crystal	space group	case	method	remark	result	observed
WMo	Cmmm	+2% biaxial strain in the (100) plane	PET-OMat-S (machine-learned potential)	-	volume 16.4 Å³ per atom	-
paraelectric NbLiO3	-	at 16 GPa	PBEsol	-	hole mass (harmonic mean over directions) 0.751 m_e	-
CsO3Cl	Pnma	-	r2SCAN	doubtful	hole mass (harmonic mean over directions) 5.681 m_e	-
Pd2CaAs2	I4/mmm	-	r2SCAN	-	lowest optical phonon at the zone centre (negative if imaginary) 45.98 cm⁻¹	-
SiO2	Pna21	+1.2% uniaxial strain along [001]	PBEsol	-	lattice constant a 5.075 Å; lattice constant c 5.091 Å; density 2.201 g/cm³; mean distance to the nearest neighbour 1.630 Å; shortest distance from O to its first shell of neighbours 1.629 Å; longest distance from O to its first shell of neighbours 1.632 Å	unstrained SiO2 (hexagonal quartz-like): density = 2.65 g/cm³
ScLuO3	P3m1	-1% uniaxial strain along [1-100]	LDA	-	theoretical smallest direct gap 3.873 eV	-
WSe3	P4/ncc	-1.5% biaxial strain in the (001) plane	HSE06@PBE	-	theoretical smallest direct gap 0.776 eV	-
hcp Ag	P63/mmc	-1.2% biaxial strain in the (0001) plane	PBE	without LO-TO splitting	top optical phonon 156 cm⁻¹	-
wurtzite AlSb	P63mc	-0.75% uniaxial strain along [0001]	PET-OMat-S (machine-learned potential)	-	lowest optical phonon at the zone centre (negative if imaginary) 49.17 cm⁻¹	-
La2Fe3Ge5	Ibam	-	PBE	-	lattice constant a 9.905 Å; lattice constant b 12.40 Å; lattice constant c 5.837 Å	-
IrNiGe	P63/mmc	-	rSCAN	-	density of states within about 0.2 eV of the Fermi level 0.498 states/eV per atom	-
InScO3	P63/mmc	+0.75% biaxial strain in the (0001) plane	PBEsol	-	energy relative to the unstrained cell 1.426 meV/atom; mean in-plane stress, positive in tension 2.671 GPa	-
NbCl2Br2	Cm	at 6 GPa	PBE+D3(BJ)	-	theoretical band gap 0.66 eV	-
KFe2Sb2	I4/mmm	-	SCAN	doubtful: it includes the strain energy of another functional's geometry	energy of formation -0.12 eV per atom	-
Mg4SeTe3	P3m1	-	TASK	-	theoretical band gap 4.26 eV	-
Ti2ZrPb3O9	Cmmm	at 2 GPa	PBE	-	mean electron mass 0.69 electron masses	-
BiPO4	Cmcm	at 6 GPa	PET-OMAD-S (machine-learned potential)	-	volume 12.6 Å³ per atom	BiPO4 (P21/m) at ambient pressure: volume = 13.44 Å³/atom (diffraction)
Al5Co3Ir2	P-6m2	-	PET-OMat-S (machine-learned potential)	-	bulk modulus 117 GPa	-
VTa3O10	Pm	at 15 GPa	r2SCAN	-	lattice constant a 3.808 Å; lattice constant b 3.707 Å; lattice constant c 12.47 Å; density 7.109 g/cm³; mean distance to the nearest neighbour 1.832 Å; shortest distance from V to its first shell of neighbours 1.604 Å	-
Pd3TeSe5	P31m	-	PBEsol	-	volume 20.1 Å³ per atom	-
RbI	Fm-3m	on the lattice of KI	PBE	-	mean electron mass 0.32 electron masses	unstrained RbI (Fm-3m): electron mass = 0.72 m_e (polaron mass, low temperature, cyclotron resonance)
ZrBaSe3	Pnma	-	PBEsol	-	energy of formation -1.69 eV per atom	-
wurtzite GaN	-	+3% biaxial strain in the (0001) plane, other dimensions held	GLLB-SC	-	mean electron mass 0.15 electron masses	unstrained GaN (wurtzite, P63mc): electron mass = 0.2 m_e (300 K)
Sr2HfTiO6	Amm2	+3% shear strain between [001] and [100]	r2SCAN	-	mean distance to the nearest neighbour 2.089 Å; shortest distance from Hf to its first shell of neighbours 2.010 Å; longest distance from Hf to its first shell of neighbours 2.083 Å	-